Simulation summary

## MoPd8 [I4/mmm], (001)-plane biaxial strain: +1.5%
PBEsol results
volume: 15 Å³ per atom

## CdN3 [P21/c], at 4 GPa
HSE06+D3 results
volume: 14 Å³ per atom

## DyNiAl2 [Cmcm]
MACE-MPA-0 (machine-learned potential) results
volume: 18 Å³ per atom

## Al5Ni4 [I4/mmm]
r2SCAN results
volume: 12 Å³ per atom

## La12Zn3Al [P4/mmm]
r2SCAN+SOC results
volume: 30 Å³ per atom

## Sn2InTe4 [P2/m]
PBEsol results
volume: 32 Å³ per atom

## Cd2Sn2STe3 [P4/mmm]
SCAN results
volume: 28 Å³ per atom

## V6RhPd [Pm-3]
OFR2 results
volume: 13 Å³ per atom

## B2 TiRu [Pm-3m], -1.5% uniaxial strain along [111]
MACE-MPA-0 (machine-learned potential) results
volume: 14 Å³ per atom
observed: unstrained TiRu (Pm-3m): volume = 14.42 Å³/atom (diffraction)

## HfVMo2N2 [Amm2]
MACE-MPA-0 (machine-learned potential) results
volume: 13 Å³ per atom

## Cd4ZnSTe4 [R3m]
Stillinger-Weber (force field) results
volume: 31 Å³ per atom

## Ti3Nb2V2N7 [R3m], at 5 GPa
GFN1-xTB (tight binding) results
volume: 8 Å³ per atom

## CoAl2Ga2 [C2/m]
PBEsol results
volume: 15 Å³ per atom

## Rb2LiNiF6 [Fm-3m], ferromagnetic order
PBEsol results
volume: 13 Å³ per atom

## Sc2FeRu3C2P2 [Cm], +1.6% biaxial strain in the (100) plane
r2SCAN results
volume: 13 Å³ per atom

## Cs2NaNbOF5 [I4mm]
r2SCAN results
volume: 17 Å³ per atom

## Pb3SnSe3Te [Amm2], (001)-plane biaxial strain: -1%
WC results
volume: 29 Å³ per atom

## NaLaTi2O6 (sodium lanthanum titanate) [P4/mmm]
r2SCAN results
volume: 12 Å³ per atom

## ScAl2P6 [P6/mmm]
PBEsol results
volume: 17 Å³ per atom

## Au6Si [R-3]
PBEsol results
volume: 17 Å³ per atom

## Fe4CoSn2 [R-3m], at a pressure of 12 GPa
r2SCAN results
volume: 13 Å³ per atom

## SrPbGe2O6 [Fm-3m], +1.5% strain applied along the [111] axis
vdW-DF3-opt2 results
volume: 11 Å³ per atom

## Hf6Zn4InPb [I4/mmm]
PBEsol results
volume: 19 Å³ per atom

## In2GaAlP4 [R3m], (0001)-plane biaxial strain: -1.6%
GFN1-xTB (tight binding) results
volume: 23 Å³ per atom

## Fe4Co6Pd5Pt [P-1]
SevenNet-l3i5 (machine-learned potential) results
volume: 13 Å³ per atom

## Hg3SSe2 [P3m1], -2% uniaxial strain along [0001]
PBEsol results
volume: 28 Å³ per atom

## HfTiRh6In4 [Amm2], (001)-plane biaxial strain: +2%
PBEsol results
volume: 16 Å³ per atom

## Y2Cu2Ge [Cmmm]
SevenNet-0 (machine-learned potential) results
volume: 19 Å³ per atom

## TaMoCo5Pt [P4/mmm]
r2SCAN results
volume: 12 Å³ per atom

## NbRu2Cu3Al2 [P3m1]
r2SCAN results
volume: 14 Å³ per atom

## Zn5HgS4Se2 [P3m1]
SevenNet-0 (machine-learned potential) results
volume: 22 Å³ per atom

## MoW3Rh8 [Cm], Cm-type ordering
MACE-MPA-0 (machine-learned potential) results
volume: 15 Å³ per atom